Computed values

Crystal & Space group & Case & Functional & Remark & Result & measured \\
\hline
intermetallic Ir₂Co₃PtAl₂ & Pmmm, No. 47 & (001) in-plane biaxial strain of +1% & r²SCAN & - & net magnetic moment μ 0.8 Bohr magnetons per atom & - \\
intermetallic MgTaRu₂ & Fm-3m, No. 225 & - & GGA-PBEsol & - & density of states N(E) averaged over approximately EF ± 0.2 eV 0.744 states/eV per atom; average Fermi velocity 4.123 10⁵ m/s; G_VRH 98.25 GPa; Young's modulus E in the Hill approximation 256.2 GPa; elastic stiffness constant C11 347.0 GPa; elastic stiffness constant C12 153.0 GPa & - \\
ordered Ga₀.₈₇₅Al₀.₁₂₅As₀.₂₅Sb₀.₇₅ & R3m, No. 160 & - & HSE & - & calculated min. direct gap 0.160 eV & - \\
InCoGaF6 & C2 & - & AM05 & - & net magnetic moment μ 0.3 Bohr magnetons per atom & - \\
In6GaAlN8 & P3m1 & +1.2% biaxial strain in the (0001) plane & PBEsol+D3(BJ) & - & calculated band gap 0.4 eV & - \\
NbW₂S₃Se₃ & P3m1, No. 156 & - & HSE06+D3(BJ) & - & calculated band gap 0.0 eV & - \\
Sb₆MoO₁₂ & R-3, No. 148 & - & GGA-PBEsol & - & orientationally averaged effective hole mass (harmonic average) 1.044 m_e; G_VRH 17.90 GPa; Young's modulus E in the Hill approximation 45.87 GPa; elastic stiffness constant C11 53.16 GPa; elastic stiffness constant C12 22.85 GPa & - \\
ordered In₀.₇₅Ga₀.₂₅As₀.₂₅Sb₀.₇₅ & R3m, No. 160 & (10-10) in-plane biaxial strain of -1.6% & GGA-PBEsol & - & a 4.491 Å; lattice parameter c 43.11 Å; calculated density 5.738 g/cm3; average nearest-neighbor distance 2.669 Å; min. As–1NN distance 2.613 Å; maximum first-shell bond length around arsenic 2.695 Å & - \\
CdBr₂ (cadmium bromide) & - & sheet, +2% in-plane uniaxial strain perpendicular to the shortest lattice vector & r²SCAN & - & ionization energy 7.6 eV & - \\
TiSi₄C₅ & R3m, No. 160 & under uniaxial strain of -1% in the [1-100] direction & GFN1-xTB (tight binding) & - & atomic volume 11 Å³/atom & - \\
intermetallic Ir₂PtAl₃ & P4/mmm, No. 123 & - & r²SCAN & - & bulk modulus B 233 GPa & - \\
TaPdTe₄ (tantalum palladium telluride) & Cm, No. 8 & - & MGGAC & - & density of states N(E) averaged over approximately EF ± 0.2 eV 0.545 states/eV per atom & - \\
KNi₂Se₂ (potassium nickel selenide) & I4/mmm, No. 139 & - & GGA-PBEsol & - & calculated density 5.441 g/cm3; average nearest-neighbor distance 2.539 Å; a 3.872 Å; lattice parameter c 12.80 Å; mean Se-site bond distance (CN = 4) 2.344 Å & a = 3.893, c = 13.316 Å (ThCr2Si2-type tetragonal, 15 K, neutron powder diffraction) \\
Mn3Fe9Co2Ni & Cm & - & GGA-PBEsol & doubtful & calculated band gap 0.0 eV & - \\
TaCu3Al2 & P63/mmc & - & HSE & - & density of states N(E) averaged over approximately EF ± 0.4 eV 0.258 states/eV per atom & - \\
intermetallic LaSr₃Pd & I4mm, No. 107 & - & AM05 & - & E_f -0.1 eV atom⁻¹ & - \\
FeCoB₂ (iron cobalt boride) & Amm2, No. 38 & (100) in-plane biaxial strain of +2% & GGA-PBEsol & - & density of states N(E) averaged over approximately EF ± 0.2 eV 0.649 states/eV per atom; average Fermi velocity 2.113 10⁵ m/s; spin polarisation near the Fermi level -30.94 %; average in-plane normal stress (+ tensile, − compressive) 7.762 GPa & - \\
intermetallic Sr₂In₆Cd & P-3m1, No. 164 & - & GGA-PBEsol & - & atomic volume 27 Å³/atom & - \\
C₂F₆Hg₂O₆S₂ & P-1, No. 2 & 1.5 GPa & optB88-vdW & - & calculated min. direct gap 3.101 eV & - \\
C₁₂H₉NOS₂ & P2₁/c, No. 14 & 1 GPa & rVV10 & doubtful: the cell isn't fully relaxed & atomic volume 10 Å³/atom & C12H9NOS2 (P21/c) at ambient pressure: volume = 11.04 Å³/atom (100 K, diffraction) \\
CaSe2 & C2/c & - & GW (G0W0@PBE) & - & calculated min. direct gap 1.551 eV & - \\
MgAl₂PbO₆ (magnesium aluminum lead oxide) & R3, No. 146 & cell parameters taken from MgAl₂GeO₆ & r²SCAN & - & bulk modulus B 284 GPa & - \\
La₂TaPt₄Si₃ (lanthanum tantalum platinum silicide) & P-4m2, No. 115 & - & r²SCAN & - & elastic stiffness constant C33 209.2 GPa; elastic stiffness constant C44 67.58 GPa; isotropic Poisson ratio (VRH) 0.345; polycrystalline longitudinal sound velocity 4.444 km/s; transverse wave speed cT in a polycrystalline solid 2.161 km/s; Debye temperature (elastic) 271.0 K & - \\
Zr3Ti3Pb2 & P-6m2 & - & HSE & - & calculated band gap 0.0 eV & - \\
SrFe₂Se₆ (strontium iron selenide) & P-31m, No. 162 & - & HSE & - & net magnetic moment μ 0.5 Bohr magnetons per atom & - \\
intermetallic Sc₂NiGa₂ & Amm2, No. 38 & - & GGA-PBEsol & - & E_f -0.6 eV atom⁻¹ & - \\
Cs₂SiH₆ & Fm-3m, No. 225 & under uniaxial strain of +2% in the [001] direction & HSE & - & effective mass of electrons 0.43 m_e & - \\
intermetallic Fe₄Al₃ & I4/mmm, No. 139 & - & r²SCAN & - & density of states N(E) averaged over approximately EF ± 0.2 eV 0.442 states/eV per atom; spin polarisation near the Fermi level -24.89 %; highest spin moment of any atom 2.605 μB & - \\
intermetallic Ag₂Al & Pmmn, No. 59 & (001) in-plane biaxial strain of -1% & LDA & - & calculated band gap 0.0 eV & - \\
HfCo₄Ge₆ (hafnium cobalt germanide) & I-42m, No. 121 & - & HSE & - & calculated band gap 0.0 eV & - \\
intermetallic Nb₄W₂CoPt & R-3m, No. 166 & - & MACE-MPA-0 (machine-learned potential) & - & atomic volume 16 Å³/atom & - \\
In₄Sn₃PbTe₄ (indium tin lead telluride) & Pm, No. 6 & - & rVV10 & - & E_f -0.1 eV atom⁻¹ & - \\